Computed values

Compound  Space group  Case  observed  Method  Calculated band gap [eV]
demicheleite-(I) (bismuth sulfoiodide)  Pnma  -4.5% [100] uniaxial strain, lateral dimensions fixed  unstrained BiSI (Pnma): band gap 1.59 eV  DFT-LDA  1.42
B2AsSb  P-4m2  -1% equibiaxial strain in (001)  -  r2SCAN meta-GGA  0.86
ZnSiN2 (zinc silicon nitride)  P3m1  -  -  r2SCAN meta-GGA  1.13
Li4CaN2  I4_1/amd  -1.2% equibiaxial strain in (001)  -  PBE+D3(BJ)  1.44
SnSiO4  I-4  -  -  DFT (PBEsol)  3.25
Cu4SnP10  R3m  -  -  HSE06 hybrid DFT  1.05
Li4GeCO6  C2  under 8 GPa pressure  -  HSE06@PBE  6.47
antiferrodistortive STO  -  -  band gap 3.26 eV (perovskite, single crystal, 3 K, optical absorption)  HSE06 hybrid DFT  3.43
YGaAl2N4  P3m1  fixed ScGaAl2N4 cell  -  B3LYP  3.53
GeSb2SeTe3  -  two-dimensional structure, uniaxial strain ε_xx = +2%, x ∥ shortest lattice vector  -  r²SCAN+rVV10  0.69
rocksalt sodium bromide  Fm-3m  -1.2% equibiaxial strain in (001)  unstrained NaBr (NaCl structure, Fm-3m): band gap 7.5 eV  GW (G₀W₀@PBE)  6.80
Ag2PdBr4  P4/mmm  fixed K2PdBr4 cell  -  RPBE  0.93
Mg2SSe  P-4m2  under uniaxial strain of +1% in the [110] direction  -  GW (G₀W₀@PBE)  4.34
wurtzite ZnO  P63mc  +2% uniaxial strain along [11-20], other dimensions held  unstrained ZnO (P63mc): band gap 3.3 eV (298 K)  GLLB-SC  2.19
Cu3MnSb2  P4mm  -  -  PW91  0.00
Nb2TiRe  P2/m  under biaxial strain of +2.4% in the (001) plane, other dimensions fixed  -  DFT (PBE)  0.00
GaBP2  R3m  -  -  HSE06@PBE  1.20
Ga3Al3As5Sb  Cm  +1% biaxial strain in the (001) plane  -  HSE06@PBE  1.20
BaSrZrPbO6  F-43m  -  -  HSE06@PBE  4.22
alpha-germanium telluride  R3m  -  optical gap 0.8 eV (crystalline, approximate absorption edge, probably Burstein-shifted above the true gap)  GW (G₀W₀@PBE)  0.80
CrMnB4  Pmmm  fixed NbMnB4 cell  -  DFT (PBE)  0.00
Na2ZnBr4  Pnma  -2.25% biaxial strain in the (001) plane, other dimensions held  -  HSE06@PBE  5.03
MgZnSiGeO6  R3  under biaxial strain of +3% in the (0001) plane, other dimensions fixed  -  HSE06 hybrid DFT  4.58
ZrTiN  Cmmm  under uniaxial strain of +2% in the [010] direction  -  r2SCAN meta-GGA  0.00
MgHfTiO5  Amm2  -3% equibiaxial strain in (100)  -  PBE0+D3(BJ)  5.66
LaYAl2O6  P4/mmm  under uniaxial strain of +0.8% in the [001] direction  -  r2SCAN meta-GGA  3.60
LuGaO3  Cm  -  -  PBE+D4  2.49
SnGe2N4  P2_1/m  -1% equibiaxial strain in (100)  -  PBE0@PBE  3.31
β-tridymite silica  -  -  SiO2 (quartz, P3121): band gap 9.0 eV (approximate)  PBE0@PBE  7.84
PdNiGeSi  Pmn2_1  +1% equibiaxial strain in (100)  -  DFT (PBE)  0.00
CdZnSe2  I-42d  -  CdZnSe2 (alloy, F-43m): band gap 2.1 eV (experimental value quoted from Adachi's 2009 compilation)  DFT (PBE)  0.75
Mg4SSe3  R3m  -  -  HSE06 hybrid DFT  3.55